First-principles data

PET-MAD-S 1.6 (machine-learned potential) run on O3TiZn [Cmc21] finished: minimum optical phonon frequency ω_min at the Γ point (imaginary modes negative) = 57.59 cm^-1, average lattice thermal conductivity at 300 K = 3.352 W m-1 K-1, average κL at 300 K (isotopically pure) = 3.367 W m-1 K-1
DFT (LDA) run on AlW [P4/nmm], keeping the WSi lattice finished: density of states within about 0.2 eV of the Fermi energy = 0.466 states/eV per atom, ⟨vF⟩ = 4.372 10⁵ m/s
DFT (LDA) run on Be2P4SiSn [I-4] finished: calculated Eg (direct) = 1.202 eV
BEEF-vdW run on Sn2Te5 [C2/m] finished: mean atomic volume = 38.2 Å^3/atom
DFT-PBEsol run on anti-ThCr2Si2-type BiGd2O2, [001] axis strained uniaxially by +0.5% finished: minimum optical phonon frequency ω_min at the Γ point (imaginary modes negative) = 56.73 cm^-1
DFT (LDA) run on GeCu2O4 [C2/c], +1.2% uniaxial strain along [100] finished: max. atomic spin moment ms = 0.000 Bohr magnetons [observed: GeCu2O4 (I41/amd): ordered moment 0.89 μB (for Cu, roughly, at 2 K, by neutron diffraction, on a powder)]
DFT (LDA) run on Sn5Sr [P6/mmm] finished: minimum optical phonon frequency ω_min at the Γ point (imaginary modes negative) = 39.26 cm^-1
HSE06+BSE run on FrI4Rb3 [Cmmm] finished: 589 nm refractive index with excitonic contributions included = 1.908